{"formula": "β-SnSe", "sg": "Cmcm", "xc": "r2SCAN+rVV10", "volume [Å³/atom]": 26.4, "experimental value": "SnSe (Fm-3m): volume 27.27 Å³/atom (diffraction)"}
{"formula": "Ca2Si2Sb3P(101) surface", "sg": "C2, no. 5", "xc": "DFT (r2SCAN)", "ionization potential [eV]": 4.86}
{"formula": "V3B2", "sg": "P4/mbm, no. 127", "xc": "phonons alone in r2SCAN, at 300 K", "mean free path of electrons at 300 K in r2SCAN, with any correction for spin-orbit coupling [nm]": 15.5, "phonon-limited resistivity at 300 K [μΩ cm]": 9.70, "experimental value": "resistivity 19 μΩ cm"}
{"formula": "Ba2PdSn6", "sg": "Amm2, no. 38", "case": "spin-orbit: if heavy", "xc": "the Boltzmann equation for a metal (on r2SCAN's electron-phonon coupling, with PBEsol's spin-orbit correction)", "phonon-limited resistivity at 300 K in r2SCAN, with any correction for spin-orbit coupling [μΩ cm]": 68.26, "phonon-limited resistivity at 300 K along the best direction [μΩ cm]": 45.21, "ratio of the highest to the lowest resistivity by direction": 15.57, "mean free path of electrons at 300 K in r2SCAN, with any correction for spin-orbit coupling [nm]": 3.5, "Drude lifetime of the electrons at 300 K in r2SCAN, with any correction for spin-orbit coupling [fs]": 4.5, "resistivity at 300 K of a square wire 8 nm wide in r2SCAN, with any correction for spin-orbit coupling [μΩ cm]": 63.6}
{"formula": "1T-tin diselenide", "sg": "P-3m1, no. 164", "xc": "TASK", "calculated band gap [eV]": 1.34, "experimental value": "band gap 1.0 eV (CdI2 type (C6), indirect)"}
{"formula": "TaMoN", "sg": "P4/nmm, no. 129", "xc": "the Boltzmann equation for a metal (r2SCAN, scaled by Ziman's formula, with PBEsol's spin-orbit correction)", "phonon-limited resistivity at 77 K by Ziman's formula in r2SCAN, with any correction for spin-orbit coupling [μΩ cm]": 1.73}
{"formula": "Hf7TiO16(01-1) surface", "sg": "P1, no. 1", "xc": "DFT (r2SCAN)", "remark": "may be polar", "surface energy [J/m2]": 1.46}
{"formula": "CaPtZn2(041) surface", "sg": "Cmcm, no. 63", "xc": "DFT (r2SCAN)", "work function [eV]": 3.48}